{"compound": "orthorhombic perovskite CaTiO3", "method": "r2SCAN+U", "shear modulus [GPa]": 113, "Young's modulus [GPa]": 282, "expt.": "shear modulus = 104 GPa (perovskite, isotropic aggregate value)"}
{"compound": "cubic Li3Sb", "method": "r2SCAN", "shear modulus [GPa]": 28, "Young's modulus [GPa]": 66}
{"compound": "Pd3SnP16F48", "space_group": "R3m", "method": "r2SCAN+rVV10", "density [g/cm³]": 2.61, "energy above competing phases [meV/atom]": 90, "cohesive energy [eV/atom]": 4.09}
{"compound": "tetragonal Ag3SiTe4", "space_group": "I-42m, tetragonal", "method": "r2SCAN+rVV10", "shear modulus [GPa]": 9, "Young's modulus [GPa]": 25}
{"compound": "Ba2MgB6O12", "space_group": "R-3", "method": "r2SCAN+rVV10", "magnetic moment [μB per atom]": 0.00}
{"compound": "tetragonal SrMg8Ga4", "space_group": "I4/mmm, tetragonal", "system": "C_i center", "method": "r2SCAN", "binding energy of one added C atom [eV]": -1.45, "volume that one added C atom takes up [Å³]": 5.2, "change of the cell's net moment with one C atom added [μB]": 0.00}
{"compound": "tetragonal MgZnSi2As4", "space_group": "I-4, tetragonal", "system": "Li_Mg center", "method": "a hydrogen-like model (on r2SCAN's band mass)", "remark": "a hydrogen-like estimate", "defect's acceptor level, above the valence-band top [eV]": 0.03, "defect's deepest level, from the nearer band edge [eV]": 0.03}
{"compound": "fcc Pr", "system": "(311) surface", "method": "r2SCAN", "surface energy [J/m²]": 0.92}
{"compound": "Cd2ZnTe3", "space_group": "Cc", "method": "the study of doping limits (r2SCAN+rVV10, against HSE06's band edges)", "n-type doping limit below the conduction-band bottom [eV]": -0.04, "p-type doping limit above the valence-band top [eV]": -0.37}
{"compound": "KAuTl", "space_group": "Pnma", "system": "neutral K vacancy, K-rich", "method": "r2SCAN", "formation energy [eV]": 1.37}
{"compound": "orthorhombic Pm2TlTe", "space_group": "Cmcm, orthorhombic", "method": "r2SCAN+rVV10", "energy of the cheapest swap of two unlike atoms [eV]": 0.55}
{"compound": "Mn2VSbO6", "space_group": "P1", "method": "r2SCAN+U", "largest atomic moment [μB]": 4.17, "magnetisation [T]": 0.20}
{"compound": "tetragonal Nb5Si3", "space_group": "I4/mcm, tetragonal", "system": "(310) surface", "method": "PBEsol", "surface energy [J/m²]": 2.70}
{"compound": "cubic Mn3Co4Ge", "space_group": "Im-3m, cubic", "system": "(100) surface", "method": "r2SCAN", "surface energy [J/m²]": 2.15}
{"compound": "CaGe2", "space_group": "P63mc", "system": "(10-10) surface", "method": "r2SCAN", "surface energy [J/m²]": 0.77}
{"compound": "monoclinic RbHgSbSe3", "space_group": "P21/c, monoclinic", "method": "HSE06", "calculated least direct gap [eV]": 2.22, "calculated band gap with spin-orbit coupling [eV]": 1.79, "expt.": "optical gap = 1.7 eV (roughly, at an unstated temperature, by diffuse reflectance)"}
{"compound": "orthorhombic NiGa7Mo8O32", "space_group": "Fmm2, orthorhombic", "method": "r2SCAN+U", "formation energy [eV per atom]": -1.98}
{"compound": "CdZnTe2", "space_group": "I-42d", "method": "HSE06", "calculated least direct gap [eV]": 1.85}
{"compound": "Sr2CaO3", "space_group": "P-3m1", "system": "(10-12) surface", "method": "r2SCAN+rVV10", "ionization energy [eV]": 3.89}
{"compound": "cubic NiIr7", "space_group": "Fm-3m, cubic", "system": "(111) surface", "method": "r2SCAN", "surface energy [J/m²]": 2.45}
{"compound": "SrMg14FeSi8O32", "space_group": "P-1", "method": "r2SCAN+U", "formation energy [eV per atom]": -3.08}
{"compound": "K4ZrSe4", "space_group": "P42/nmc", "method": "HSE06", "calculated least direct gap [eV]": 3.74}
{"compound": "NaLa2TaO6", "space_group": "P21/c", "system": "(011) surface", "method": "r2SCAN", "remark": "with the H2O split", "adsorption energy of H2O on a metal or metalloid ion [eV]": -1.75, "adsorption energy of H2O on a metal or metalloid ion less that of NH3 [eV]": -0.91}
{"compound": "orthorhombic Ca2Zn5Ge3", "space_group": "Ibam, orthorhombic", "method": "r2SCAN+rVV10", "remark": "32% if the elements aren't told apart", "share of the equilibrium shape on its main form of face [%]": 19}